Calculated properties

At the PBE level, wurtzite InSb (P63mc) (started as wurtzite) shows a C44 of 15.33 GPa, a Poisson's ratio (Hill) of 0.282, an empirical Vickers hardness estimate of 2.823 GPa, a polycrystalline longitudinal elastic wave velocity v_l of 3.384 km/s, a shear sound speed (polycrystalline) of 1.865 km/s and a Debye temperature derived from elastic moduli of 186.4 K. Measurements on InSb (F-43m) find a Poisson's ratio of 0.298 (isotropic average of measured elastic constants), a longitudinal speed of sound of 3.7 km/s, a transverse speed of sound of 1.91 km/s (293 K) and a Debye temperature of 202 K. Measurements on InSb (zincblende, F-43m) find a Knoop hardness of 223 kgf/mm² (300 K).

At the PBEsol level, Sr2NiTeO6 (I4/m) (remark: not the ground state) shows a largest local magnetic moment (spin contribution) of 1.569 μ_B.

According to GFN1-xTB (tight binding), SiGe (P-3m1) (+2.4% biaxial strain in the (0001) plane) has a volume per atom of 23.9 Å³ per atom.

At the PBEsol level, CuO (P42/mmc) (+4.5% shear strain between [110] and [001]) shows a wavenumber of the lowest-lying optical phonon at the Brillouin zone centre (negative if imaginary) of 172.7 cm-1.

At the PBE level, BaSrTa2O6 (Amm2) (8 GPa) shows a longest O–X distance (X = first-shell neighbor) of 2.093 Å and a volumetric change of -4.902 %.

At the PBE+U level, NiSnNb2O8 (C2/m) (biaxially strained by -0.5% in the (001) plane) shows a magnetic moment of 0.17 μB/atom.

At the HSE06@PBE level, monoclinic aluminum niobate (biaxially strained by +1.5% in the (100) plane) shows a theoretical smallest direct gap of 5.655 eV.

At the LDA level, a 2D slab of BiSbS3 (under an in-plane biaxial strain of +2.4%) shows a strain energy of 9.593 meV/atom and an average in-plane stress (tensile positive) of 2.315 N/m.

At the PBEsol level, TaNbO5 (Pm) (biaxially strained by +0.8% in the (001) plane) (remark: doubtful) shows an average electron effective mass of 0.45 m0.

According to r²SCAN, LaAgSe2 (P212121) has a mass density of 6.053 g cm⁻³, an average nearest-neighbor distance of 2.780 Å, a cell parameter a of 4.569 Å, a lattice parameter b of 6.810 Å, a cell length c of 14.27 Å and a mean La-site bond distance (CN = 6) of 3.011 Å.

At the LDA level, CdI2-type hafnium disulfide shows a volume per atom of 20.6 Å³ per atom.

At the LDA+U level, Li2Mn3GaO8 (R-3m) shows a DOS near E_F (about ±0.4 eV) of 0.223 states/eV per atom, a spin polarization around the Fermi energy of 99.98 % and a largest local magnetic moment (spin contribution) of 3.350 μ_B.

At the GFN1-xTB (tight binding) level, Si2CGe (P-4m2) (ε = +2% along [110], all other strain components zero) shows a theoretical smallest direct gap of 0.860 eV.

According to PBE, Sc4InN5 (C2/m) has an average electron effective mass of 0.42 m0.

At the PET-OMat-S (machine-learned potential) level, Pt3NiGeSi3 (Pm) (ε = +3% along [001], all other strain components zero) shows a strain energy of 8.999 meV/atom and a uniaxial stress σ (positive in tension) of 6.104 GPa.

According to PBEsol, HfTiSi4 (Amm2) has a longest Si–X distance (X = first-shell neighbor) of 2.774 Å.